DFT results

Crystal, Symmetry, System, Theory, Average volume per atom [Å^3/atom], measured
CsKLi2Cl4, Cmmm, -, MACE-MPA-0 (machine-learned potential), 30, -
NiTi₂, I4/mmm, -, LDA, 14, NiTi2 (Fd-3m): volume 15.11 Å³/atom (diffraction)
Au₄Pt, I4/m, "(100) biaxial strain, ε = +1.5%", vdW-DF3-opt2, 17, -
AgIn2PS2, I-4m2, -, MACE-MPA-0 (machine-learned potential), 26, -